DFT results

formula & space group & system & functional & remark & theoretical band gap Eg [eV] & lab value \\
\hline
ScSbSe2Te & Cm & two-dimensional structure, 2 layers & HISS+SOC & - & 0.63 & - \\
Ba3SrSn2O8 & Cm & - & PBE0 & - & 5.14 & - \\
Na3LiBe4Sb4 & I4mm & - & DFT (r2SCAN) & - & 0.82 & - \\
Ta3Ru2Al & P4/mmm & (1 1 0) slab, 4.2 Å film & HSE12s+SOC & - & 0.00 & - \\
HfPtS3Se & Pm & - & HSE03 & - & 1.35 & - \\
PtNi4Cu4 & I4/mmm & (1 0 0) slab, 11.4 Å film & hybrid DFT (HSE06) & - & 0.00 & - \\
Rb2K4SbBi & Amm2 & - & hybrid DFT (HSE06) & - & 0.48 & - \\
SnGeSiC7 & Cm & - & hybrid DFT (HSE06) & - & 0.94 & - \\
LaTeO & Cmce & - & DFT (PBEsol) & - & 0.00 & - \\
BaAuNiSn2 & P4/nmm & (1 0 0) slab, 4.7 Å film & SCAN+rVV10 & - & 0.00 & - \\
Cu2GeS3 & Cm & - & BEEF-vdW & - & 0.00 & Cu2GeS3 (Cc): band gap 1.59 eV (exciton photoluminescence) \\
TiFe2Rh & F-43m & - & DFT (PBEsol) & - & 0.00 & - \\
Al6AsSb5 & C2 & (1 0 0) slab, 6.4 Å film & PBEsol+D3 & doubtful: the gap is so narrow that the bands may be crossed or inverted & 0.09 & - \\
Pt2GaSi & P21/m & (001) surface, 12.5 Å film & DFT (PBEsol) & - & 0.00 & - \\
Ru2NiCu & P4/mmm & - & DFT (r2SCAN) & - & 0.00 & - \\
Ag2CdGeS4 & I-42m & (1 0 0) slab, 8.4 Å film & HSE12 & - & 1.66 & bulk Ag2CdGeS4 (orthorhombic, Pna2_1, Pna21): band gap 2.32 eV \\
alpha-ZrNCl & Pmmn & - & evGW0@PBEsol & - & 3.13 & ZrNCl (R-3m): band gap 3.0 eV \\
CaLaPt4In2 & P-6m2 & - & r²SCAN+SOC & - & 0.00 & - \\
ScTi4Rh5 & P4/mmm & (1 0 1) slab, 11.7 Å film & hybrid DFT (HSE06) & - & 0.00 & - \\
Sr2Ni3 & P-3m1 & - & hybrid DFT (HSE06) & - & 0.00 & - \\
CaYCu2Ge2 & P-3m1 & - & hybrid DFT (HSE06) & - & 0.00 & - \\
RhNi3 & Pm-3m & - & hybrid DFT (HSE06) & - & 0.00 & - \\
WRh3Al2 & - & (101) film, about 11 Å thick ({301} on the underlying tetragonal axes) & hybrid DFT (HSE06) & - & 0.00 & - \\
BaCuAgO2 & C2/c & - & r²SCAN+rVV10 & - & 2.12 & - \\
HgSnBi2 & Fm-3m & - & DFT (r2SCAN) & - & 0.00 & - \\
In4Al4As5PSb2 & P1 & - & HISS & - & 1.17 & - \\
CdBiSb & P3m1 & - & DFT (PBEsol) & - & 0.00 & - \\
Nb3Mo13 & Pm-3m & - & HISS & - & 0.00 & - \\
GeSb2Te4 & Pbam & two-dimensional structure, 1 layer & rev-vdW-DF2 & - & 0.39 & - \\
MnFeB2 & Amm2 & - & MS-PBEl & - & 0.00 & - \\
AgAt & F-43m & (1 1 0) slab, 7.0 Å film & HISS & - & 2.66 & - \\
TaMoS2Se2 & P2/m & two-dimensional structure, 1 layer & DFT-LDA & - & 0.00 & - \\